According to r2SCANh, Cu$_2$HgSSe$_3$Sn (space group Cm) has an atomic volume of 24 A^3/atom.
At the r2SCAN+U level, CrNaO$_{12}$V$_4$ (space group P$\bar{1}$) shows an atomic volume of 11 A^3/atom.
According to r2SCAN+rVV10, BaBiO$_6$TeTl (space group F$\bar{4}$3m) has an atomic volume of 15 A^3/atom.
According to r2SCAN+rVV10, Br$_3$ErTb (space group Pbam) has an atomic volume of 34 A^3/atom.
According to r2SCAN+rVV10, BiNbZr (space group I4/mmm) has an atomic volume of 22 A^3/atom.
At the DFT (r2SCAN) level, CuGeS$_7$Tm$_3$ (space group P6$_3$) shows an atomic volume of 20 A^3/atom.
According to DFT (r2SCAN), AgSc3S4Cl2 (space group C2/m) has an atomic volume of 22 A^3/atom.
According to r2SCAN+rVV10, HfO$_5$Sr$_3$ (space group P4/mbm) has an atomic volume of 16 A^3/atom.
At the r2SCAN+rVV10 level, O$_9$Rb$_2$Si$_4$ (space group P31m) shows an atomic volume of 17 A^3/atom.
At the HSE06+D3 level, Ga$_2$S$_4$Zn (space group Pnma) shows an atomic volume of 21 A^3/atom.
At the DFT (r2SCAN) level, Al$_2$SrZn$_3$ (space group Cmmm) shows an atomic volume of 19 A^3/atom.
At the DFT (r2SCAN) level, MgSc7In23TcS48 (space group R3) shows an atomic volume of 22 A^3/atom.
According to DFT (r2SCAN), GaN$_3$O$_6$ (space group R$\bar{3}$c) has an atomic volume of 17 A^3/atom.
According to hybrid DFT (HSE06), ORa$_3$Sn (space group Imma) has an atomic volume of 36 A^3/atom.
According to DFT (r2SCAN), BaBi$_2$Tc$_{10}$Ti$_{12}$ (space group P4/mmm) has an atomic volume of 18 A^3/atom.
At the r2SCAN+rVV10 level, LiAl5As4TeSe (space group Pmc2_1) shows an atomic volume of 24 A^3/atom.
According to DFT (r2SCAN), HfRuTe (space group F$\bar{4}$3m) has an atomic volume of 20 A^3/atom.
In the lab, CdCu2S4Si (Pmn21) shows a volume of 19.24 Å³/atom (diffraction). At the DFT (r2SCAN) level, CdCu$_2$S$_4$Si (space group I$\bar{4}$2m) shows an atomic volume of 19 A^3/atom.
According to DFT (r2SCAN), Y3IrGe2 (space group Pnma) has an atomic volume of 23 A^3/atom.
At the DFT (r2SCAN) level, MnN$_8$U$_4$ (space group P$\bar{1}$) shows an atomic volume of 14 A^3/atom.
According to DFT (r2SCAN), Sc18Co8Ga4GeSi (space group P4/mmm) has an atomic volume of 18 A^3/atom.
According to DFT (r2SCAN), Au3Al8 (space group Cmmm) has an atomic volume of 18 A^3/atom.
At the DFT (r2SCAN) level, BaBeGeO$_4$ (space group P6$_3$) shows an atomic volume of 14 A^3/atom.
According to DFT (r2SCAN), CaPaSb2 (space group R-3m) has an atomic volume of 32 A^3/atom.
At the DFT (r2SCAN) level, Bi$_2$Ge$_4$O$_{11}$ (space group P4$_2$/m) shows an atomic volume of 18 A^3/atom.
At the DFT (r2SCAN) level, NbReTaW (space group F$\bar{4}$3m) shows an atomic volume of 16 A^3/atom.
According to r2SCAN+rVV10, Ba$_2$Ga (space group Pnma) has an atomic volume of 39 A^3/atom.
At the r2SCAN+rVV10 level, InLaS$_2$Se (space group Pnma) shows an atomic volume of 24 A^3/atom.
In the lab, BiO2 (P21/m) shows a volume of 23.80 Å³/atom (298 K, diffraction). At the DFT (r2SCAN) level, BiO$_2$ (space group P2$_1$/c) shows an atomic volume of 15 A^3/atom.
At the DFT (r2SCAN) level, Cu$_6$Pd$_{25}$S$_{14}$Tl (space group Cm) shows an atomic volume of 16 A^3/atom.
At the HSEsol level, Pb$_{31}$Se$_{32}$Te (space group C2/m) shows an atomic volume of 29 A^3/atom.
According to DFT (r2SCAN), OsSi4P4 (space group P1) has an atomic volume of 17 A^3/atom.